DFT results

compound  space group  system  method  result  experiment
HfZrC2  P4/mmm  +1% uniaxial strain along [001]  PBE  cell parameter a 3.304 Å; length of lattice vector c 4.726 Å; theoretical density 9.452 g cm⁻³; mean nearest-neighbour distance 2.336 Å; minimum distance from Hf to its nearest neighbors 2.336 Å; maximum distance from Hf to its first-shell neighbors 2.363 Å  -
In4Ga4SSe7  P3m1  at 2 GPa  PBE+D3(BJ)  cell parameter a 3.828 Å; length of lattice vector c 31.38 Å; theoretical density 5.517 g cm⁻³; mean nearest-neighbour distance 2.526 Å  -
titanium vanadium chloride TiVCl6  P-31m, #162  uniaxial strain ε = +1.6% along [0001]  PBE+D3(BJ)  cell parameter a 6.123 Å; length of lattice vector c 5.844 Å; theoretical density 2.727 g cm⁻³; mean nearest-neighbour distance 2.381 Å; minimum distance from Ti to its nearest neighbors 2.379 Å; maximum distance from Ti to its first-shell neighbors 2.379 Å  -
Cr3B4  Immm  +1% biaxial strain in the (001) plane  PBE  cell parameter a 2.947 Å; lattice parameter b 2.967 Å; length of lattice vector c 12.95 Å; theoretical density 5.842 g cm⁻³; mean nearest-neighbour distance 1.929 Å; minimum distance from Cr to its nearest neighbors 2.133 Å  Cr3B4 (Immm): a = 2.952, b = 2.986, c = 13.02 Å (diffraction, on the paper's own axes); unstrained Cr3B4 (orthorhombic, Immm): density = 5.76 g/cm³
Bi2OSCl2  P-4m2, #115  -  PBEsol  cell parameter a 4.183 Å; length of lattice vector c 7.324 Å; theoretical density 6.957 g cm⁻³; mean nearest-neighbour distance 2.758 Å  -
europium cadmium zinc phosphide EuCdZnP2  P3m1, #156  -3% (11-20) biaxial strain  PBEsol  cell parameter a 4.090 Å; length of lattice vector c 6.646 Å; theoretical density 6.586 g cm⁻³; mean nearest-neighbour distance 2.554 Å; minimum distance from Zn to its nearest neighbors 2.446 Å; maximum distance from Zn to its first-shell neighbors 2.636 Å  -
titanium tungsten vanadium carbide TiWVC2  R3m, #160  +2.4% (0001) biaxial strain  r²SCAN  cell parameter a 3.083 Å; length of lattice vector c 20.95 Å; theoretical density 8.859 g cm⁻³; mean nearest-neighbour distance 2.107 Å; minimum distance from W to its nearest neighbors 2.089 Å; maximum distance from W to its first-shell neighbors 2.089 Å  -
V3As2O8  P-1, #2  -  PBE+U  cell parameter a 5.258 Å; lattice parameter b 5.416 Å; length of lattice vector c 6.224 Å  -
tungsten molybdenum telluride WMo3Te8  Pm, #6  uniaxial strain ε = +2% along [010]  PBE+D3(BJ)  cell parameter a 6.279 Å; lattice parameter b 3.545 Å; length of lattice vector c 13.25 Å; theoretical density 8.407 g cm⁻³; mean nearest-neighbour distance 2.738 Å; minimum distance from Mo to its nearest neighbors 2.702 Å  -
Y2PBrCl2  Pmmm, #47  -  PBEsol  cell parameter a 5.387 Å; lattice parameter b 5.474 Å; length of lattice vector c 5.474 Å; theoretical density 3.699 g cm⁻³; mean nearest-neighbour distance 2.708 Å  -
Mo2SeTe3  P3m1, #156  -0.75% (0001) biaxial strain  rev-vdW-DF2  cell parameter a 3.449 Å; length of lattice vector c 13.84 Å; theoretical density 7.609 g cm⁻³; mean nearest-neighbour distance 2.667 Å; minimum distance from Mo to its nearest neighbors 2.562 Å; maximum distance from Mo to its first-shell neighbors 2.727 Å  -
sodium vanadium manganese oxide Na2VMn2O7  P-1, #2  -  PBE+U  cell parameter a 6.763 Å; lattice parameter b 6.918 Å; length of lattice vector c 7.779 Å  -
intermetallic W13Co7Ni6  R-3m, #166  -  PBE  cell parameter a 4.770 Å; length of lattice vector c 52.00 Å  -
calcium vanadium oxide CaV2O6  C2/m, #12  -  PBE  cell parameter a 10.82 Å; lattice parameter b 3.657 Å; length of lattice vector c 7.258 Å; theoretical density 2.800 g cm⁻³; mean nearest-neighbour distance 1.791 Å; conventional unit cell angle β 100.7 degrees  a = 10.063, b = 3.674, c = 7.04 Å (powder, synchrotron X-ray diffraction, on the paper's own axes)
Zr2TiSnTe8  P2/m  -  PBE+D3(BJ)  cell parameter a 6.398 Å; lattice parameter b 7.926 Å; length of lattice vector c 6.792 Å; theoretical density 6.605 g cm⁻³; mean nearest-neighbour distance 2.818 Å; conventional unit cell angle β 90.83 degrees  -
potassium bismuth titanium oxide KBiTi2O6  Fm-3m, #225  -  r²SCAN  cell parameter a 7.783 Å; theoretical density 6.197 g cm⁻³; mean nearest-neighbour distance 2.107 Å; minimum distance from K to its nearest neighbors 2.752 Å; maximum distance from K to its first-shell neighbors 2.752 Å  K0.5Bi0.5TiO3 (alloy, tetragonal, P4mm): density = 5.77 g/cm³ (ceramic, 298 K, X-ray density, powder XRD Rietveld)
Pb2Ge5Si5  P3m1, #156  -0.8% (0001) biaxial strain  r²SCAN  cell parameter a 4.055 Å; length of lattice vector c 20.19 Å; theoretical density 5.302 g cm⁻³; mean nearest-neighbour distance 2.431 Å; minimum distance from Si to its nearest neighbors 2.387 Å; maximum distance from Si to its first-shell neighbors 2.575 Å  -
lead zirconium titanium oxide Pb2ZrTiO6  P4/mmm, #123  at 5 gigapascals  PBEsol  cell parameter a 4.012 Å; length of lattice vector c 7.951 Å; theoretical density 8.427 g cm⁻³; mean nearest-neighbour distance 2.123 Å; minimum distance from Ti to its nearest neighbors 1.896 Å; maximum distance from Ti to its first-shell neighbors 2.006 Å  -
erbium iron boride ErFe4B4  P42/nmc, #137  -  PBE  cell parameter a 5.010 Å; length of lattice vector c 6.933 Å  -
NaSbVO4  P4322, #95  -  PBE+U  cell parameter a 6.421 Å; length of lattice vector c 9.023 Å  -
Ga8SeS7  P3m1  at 0.5 GPa  PBE+D3(BJ)  cell parameter a 3.600 Å; length of lattice vector c 30.65 Å; theoretical density 4.156 g cm⁻³; mean nearest-neighbour distance 2.353 Å; minimum distance from Ga to its nearest neighbors 2.342 Å; maximum distance from Ga to its first-shell neighbors 2.443 Å  -
yttrium rhenium boride Y3ReB7  Cmcm, #63  -1.6% (001) biaxial strain  PBEsol  cell parameter a 3.445 Å; lattice parameter b 15.44 Å; length of lattice vector c 9.375 Å; theoretical density 7.041 g cm⁻³; mean nearest-neighbour distance 2.063 Å; minimum distance from B to its nearest neighbors 1.768 Å  Y3ReB7 (Cmcm): a = 3.525, b = 15.8, c = 9.366 Å (diffraction, on the paper's own axes)
tantalum niobium selenide TaNbSe8  P422, #89  +0.8% (001) biaxial strain  PBE  cell parameter a 6.040 Å; length of lattice vector c 6.467 Å; theoretical density 6.374 g cm⁻³; mean nearest-neighbour distance 2.613 Å; minimum distance from Se to its nearest neighbors 2.593 Å; maximum distance from Se to its first-shell neighbors 2.697 Å  -
scandium indium gallium nitride Sc2InGa2N5  Immm, #71  at 6 gigapascals  PBEsol  cell parameter a 3.112 Å; lattice parameter b 4.429 Å; length of lattice vector c 15.35 Å; theoretical density 6.501 g cm⁻³; mean nearest-neighbour distance 2.142 Å  -